Calculations on AsCa2Ga3Pt4 (#115) with r2SCAN yield an electronic density of states at the Fermi level N(EF) of 0.29 per eV per atom.

Calculations on InLa3Se6 (#36) with r2SCAN+rVV10 yield a stiffness coefficient c44 of 18.3 GPa, a stiffness coefficient c55 of 17.7 GPa and a stiffness coefficient c66 of 17.8 GPa.

Calculations on L10 NiPt with r2SCAN yield a bulk modulus K of 234 GPa.

Calculations on AlCaOP (#26) with r2SCAN yield a ΔE(VB1–VB2) of 0.17 eV.

Calculations on C13H12ClN3O3 (#9) with r2SCAN+rVV10 yield an E_hull of 274 meV per atom, a cohesion energy of 4.98 eV atom⁻¹ and a density ρ of 1.59 g cm⁻³.

With HSE06, we obtain for S2TbTl (#166) (remark: 4f levels left out) a computed lowest direct bandgap of 3.17 eV, a computed Eg^SOC of 2.00 eV and a computed direct band gap with SOC of 3.12 eV.

With r2SCAN+rVV10, we obtain for rubidium monophosphide (#62) a n(Rb 4p) per atom summed over filled states of 6.0, a normalized first moment of the occupied Rb 4p projected density of states about EF of -12.64 eV, a n(P 3p) per atom summed over filled states of 3.9 and a normalized first moment of the occupied P 3p projected density of states about EF of -3.19 eV.

With r2SCAN, we obtain for As2Si2Y5 (#64) a Bader partial charge averaged over Y sites of 1.58 e, a Bader partial charge averaged over Si sites of -2.01 e and a Bader partial charge averaged over As sites of -1.95 e.

With r2SCAN, we obtain for Ni3S4Sn (#5) a volume dependence of the magnetic moment, ∂ln m/∂ln V of 3.63 and a bulk modulus −V(∂P/∂V) of 67.3 GPa.

Calculations on C2FeO6Zn (#2) with r2SCAN+U yield an electron DOS effective mass of 4.8 m_0, an effective density of states at the conduction band edge at room temperature of 2.6e+20 per cm³, an energy offset of the next same-spin conduction band of 0.14 eV, a hole mass of 43 m_0, a density of states effective mass of holes of 19 m_0 and a valence band effective density of states Nv at room temperature of 2.1e+21 per cm³.

With r2SCAN, we obtain for CuIn4IrSc2 (#38) a volume-normalized absorption cross section of a small nanosphere in water (400–700 nm) of 14 μm²/μm³ and a volume-normalized absorption cross section of a small nanosphere in water (700–1350 nm) of 5.4 μm²/μm³.

With r2SCAN, we obtain for NaNb2O8P (#19) an average atomic basin volume of sodium from Bader analysis of 8.7 Å3, an average atomic basin volume of niobium from Bader analysis of 9.1 Å3, an average atomic basin volume of phosphorus from Bader analysis of 2.8 Å3 and an average atomic basin volume of oxygen from Bader analysis of 15.9 Å3.

Calculations on BiInS2 (R-3m) with r2SCAN+rVV10 yield a solar absorptivity of the opaque material of 48 %, a visible light transmittance of a 10 nm film of 13 %, a width of the hyperbolic region of 0.00 eV and an absorptive part ε2 of the interband dielectric function averaged from 800 to 2500 nm of 13.

With r2SCAN, we obtain for CoPt5Zn4 (#123) a DOS at the Fermi level (SOC included) of 0.32 per eV per atom and an E_coh (SOC) of 4.12 eV atom⁻¹.

With r2SCAN, we obtain for Mg2NbPt9 (P4/mmm) a Nb quadrupolar coupling constant CQ (absolute value) of 6.67 MHz and a highest Nb NQR frequency of 1.11 MHz.

With r2SCAN, we obtain for LaNi5Sn (P63/mmc) a computed Eg of 0.00 eV.

With r2SCAN+rVV10, we obtain for C6H9ClN2 (#2) a ΔE(VB1–VB2) of 0.32 eV.

Calculations on PWO-III (#14) with r2SCAN yield a formation enthalpy of -2.06 eV atom⁻¹. Experiment gives PbWO4 (I41/a) a formation enthalpy of -1121 kJ/mol (298 K, Kubaschewski's thermochemical tables).

With r2SCAN, we obtain for ReB2-type tungsten diboride an average atomic basin volume of tungsten from Bader analysis of 12.9 Å3 and an average atomic basin volume of boron from Bader analysis of 7.8 Å3.

With r2SCAN, we obtain for Au2MgNi (#123) a computed Eg of 0.00 eV.

Calculations on CoNi2Rh (#119) with r2SCAN yield an unscreened Drude plasma frequency ħω_p of 6.04 eV, a localised surface plasmon Q factor (−ε1/ε2) for 633 nm light of 0.41, a solar absorptivity of the opaque material of 29 %, a visible light transmittance of a 10 nm film of 14 %, a width of the hyperbolic region of 0.00 eV and an absorptive part ε2 of the interband dielectric function averaged from 800 to 2500 nm of 43.

With r2SCAN, we obtain for ScY2Zn3 (#164) an yttrium electric field gradient (Vzz) of -0.19 ×10²¹ V/m², an Y-site field-gradient asymmetry parameter of 0.00, a scandium electric field gradient (Vzz) of 0.20 ×10²¹ V/m², a Sc-site field-gradient asymmetry parameter of 0.00, a Sc quadrupolar coupling constant CQ (absolute value) of 1.08 MHz and a highest Sc NQR frequency of 0.231 MHz.

Calculations on C16H20Cl2CuN8O6 (#2) with r2SCAN+rVV10 yield a bulk modulus K of 19 GPa.

With r2SCAN, we obtain for RhRuTa2 (#12) a volume-normalized absorption cross section of a small nanosphere in water (400–700 nm) of 9.7 μm²/μm³ and a volume-normalized absorption cross section of a small nanosphere in water (700–1350 nm) of 3.9 μm²/μm³.

Calculations on TaNiP (Pnma) with r2SCAN yield an absorptive part ε2 of the interband dielectric function averaged from 800 to 2500 nm of 41.

Calculations on AgCu2PdF8 (C2/m) with r2SCAN+U yield a saturation magnetisation μ_0M_s of 0.057 T and a spin polarization at the Fermi level of 16 %.

Calculations on BaSi6 (Cmcm) with r2SCAN yield a (ρλ)_max (worst transport axis) of 46.1 ×10⁻¹⁶ Ω m².

With r2SCAN, we obtain for Cu2La2Y (#127) a lanthanum electric field gradient (Vzz) of -5.63 ×10²¹ V/m², a La-site field-gradient asymmetry parameter of 0.40, a La quadrupolar coupling constant CQ (absolute value) of 28.1 MHz, a highest La NQR frequency of 5.91 MHz, an yttrium electric field gradient (Vzz) of 0.77 ×10²¹ V/m² and an Y-site field-gradient asymmetry parameter of 0.00.

Calculations on NiRhRuTi (#47) with r2SCAN yield a n(Ti 3d) per atom summed over filled states of 2.8, a normalized first moment of the occupied Ti 3d projected density of states about EF of -2.46 eV, a n(Ni 3d) per atom summed over filled states of 8.7, a normalized first moment of the occupied Ni 3d projected density of states about EF of -2.02 eV, a n(Ru 4d) per atom summed over filled states of 7.4 and a normalized first moment of the occupied Ru 4d projected density of states about EF of -2.61 eV.

Calculations on yavapaiite-type GeO8P2Sr (#12) with HSE06 yield a computed Eg of 6.46 eV.

Calculations on C8H8AgF3N4O3S (P-1) with r2SCAN+rVV10 yield a stiffness coefficient c24 of -5.6 GPa, a stiffness coefficient c25 of -0.5 GPa, a stiffness coefficient c26 of -0.5 GPa, a stiffness coefficient c34 of -7.4 GPa, a stiffness coefficient c35 of 8.8 GPa and a stiffness coefficient c36 of -0.3 GPa.

With r2SCAN, we obtain for filled skutterudite Co4Sb12Sn a Sb-site field-gradient asymmetry parameter of 0.69, a Sb quadrupolar coupling constant CQ (absolute value) of 235 MHz and a highest Sb NQR frequency of 65.5 MHz.